First-principles data

We ran r²SCAN on hexagonal close-packed Y (biaxially strained by +1% in the (0001) plane) and found that its volume is 34.0 Å³/atom. As measured, unstrained Y (P63/mmc) has a volume of 33.79 Å³/atom (diffraction). When InTaS2 (P-6m2) is calculated with PET-OMat-S (machine-learned potential), the volume is 21.4 Å³/atom. When InYN2 (R-3m) (in the ScInN2 lattice) is calculated with GGA-PBEsol, the computed smallest direct gap is 0.984 eV. When Nb2AlC (P63/mmc) (on the lattice of Nb2SC) is calculated with r²SCAN, the density of states within about 0.2 eV of the Fermi level is 0.338 states/eV per atom.